First-principles data

Within EAM (force field), Mo4 W5 (C2/m) (remark: without LO-TO splitting) is found to have a highest Γ-point phonon frequency of 262 cm^-1. Within DFT (PBEsol), B2 Co3 Sc1 (P6/mmm) (+1% strain applied along the [11-20] axis) (remark: without LO-TO splitting) is found to have a highest Γ-point phonon frequency of 686 cm^-1. In2 S1 (Cmcm) ((001)-plane biaxial strain: -1.5%) was studied in PET-OMat-S (machine-learned potential) (remark: without LO-TO splitting), where its highest Γ-point phonon frequency equals 147 cm^-1. Within PBEsol+D3(BJ), Ca1 Cs1 H4 Na1 (I4mm) (remark: without LO-TO splitting) is found to have a highest Γ-point phonon frequency of 1295 cm^-1. Cu2 Hg1 S1 Se3 Ti1 (Cm) (+4.5% shear, axes [001] and [010]) was studied in r2SCAN meta-GGA (remark: without LO-TO splitting), where its highest Γ-point phonon frequency equals 391 cm^-1. Al1 As2 B3 P2 (P3m1) ((0001)-plane biaxial strain: -2%) was studied in HSE06 hybrid DFT (remark: without LO-TO splitting), where its highest Γ-point phonon frequency equals 774 cm^-1. Within SevenNet-0 (machine-learned potential), Ba2 In1 O6 Ru1 (Fm-3m) ((111)-plane biaxial strain: +1%) (remark: not the ground state; without LO-TO splitting) is found to have a highest Γ-point phonon frequency of 690 cm^-1. Al1 Hg1 Se1 Te3 Tl1 (P1) was studied in HSE06 hybrid DFT (remark: without LO-TO splitting), where its highest Γ-point phonon frequency equals 344 cm^-1. Within LC-ωPBE, Mo1 O4 Zn1 (P2/c) (-1.5% strain applied along the [001] axis) (remark: without LO-TO splitting) is found to have a highest Γ-point phonon frequency of 967 cm^-1. Experiment gives unstrained Mo1 O4 Zn1 (P2/c) a highest zone-centre phonon of 878 cm⁻¹ (powder, FT-Raman). Co1 Cu1 Pt2 (Pmmm) was studied in HSE06 hybrid DFT (remark: without LO-TO splitting), where its highest Γ-point phonon frequency equals 222 cm^-1. Al1 Co1 Li1 V1 (F-43m) ((001)-plane biaxial strain: -2.4%) was studied in r2SCAN meta-GGA (remark: without LO-TO splitting), where its highest Γ-point phonon frequency equals 554 cm^-1. ordered Hg0.5Zn0.5S0.25Se0.75 (R3m) was studied in r2SCAN meta-GGA (remark: without LO-TO splitting), where its highest Γ-point phonon frequency equals 275 cm^-1.